CsBi4Te6 [C2/m] was studied in r²SCAN0, where its calculated direct band gap equals 1.48 eV. Experiment gives CsBi4Te6 (C2/m) a band gap of 0.08 eV (approximate).
Within DD-r²SCANH with spin-orbit coupling, elpasolite Cs2NaBiCl6 (on the r2SCAN+rVV10 structure) is found to have a calculated direct band gap of 5.52 eV.
EuCdGeS4 [Ama2] was studied in B3LYP, where its calculated direct band gap equals 2.53 eV. Experimentally, EuCdGeS4 (Ama2) has a band gap of 2.5 eV.
Rb(H2SeO3)(HSeO3) [P212121] (on the r2SCAN structure) was studied in B3LYP, where its calculated direct band gap equals 6.07 eV. When Rb(H2SeO3)(HSeO3) (P212121) is measured, the optical gap is 4.84 eV (single crystal, 293 K, optical absorption edge).
FeAl2O4 [Fd-3m] was studied in HSE06 hybrid DFT, where its calculated direct band gap equals 3.72 eV.
ZnB12O14(OH)10 [P21/c] was studied in HSEsol, where its calculated direct band gap equals 7.83 eV.
KAsSe2 [Cc] (on the r2SCAN+rVV10 structure) was studied in HLE17, where its calculated direct band gap equals 2.00 eV.
Within PBE0, NaGe3P3 [Pmc21] (on the r2SCAN structure) is found to have a calculated direct band gap of 2.71 eV.
Within DFT (PBEsol), zinc-blende CuCl [F-43m] is found to have a calculated direct band gap of 0.56 eV. In the lab, it shows a band gap of 3.4 eV (sphalerite, 4.2 K, direct).
Within rVV10, RbAuCl4 [C2/c] is found to have a calculated direct band gap of 1.69 eV.
La3CuO2S3 [Pnma] was studied in HSEsol, where its calculated direct band gap equals 1.74 eV.
Within r²SCAN0, Sm2Mn3Sb4S12 [C2/m] (on the r2SCAN structure) (remark: 4f levels left out) is found to have a calculated direct band gap of 2.83 eV. Measurements on it find an optical gap of 1.5 eV.
Within B3LYP, LaSbS2Br2 [P21/c] (remark: it relaxed far from the starting structure) is found to have a calculated direct band gap of 3.62 eV.
Ag7PbP3S12 [P21/c] was studied in r2SCAN meta-GGA, where its calculated direct band gap equals 2.03 eV.
Within DD-r²SCANH with spin-orbit coupling, pyrite-type ZnS2 (on the r2SCAN structure) is found to have a calculated direct band gap of 2.93 eV.
Within PBE+D3, monoclinic Nd2Ti2O7 [P21] (remark: 4f levels left out) is found to have a calculated direct band gap of 2.97 eV.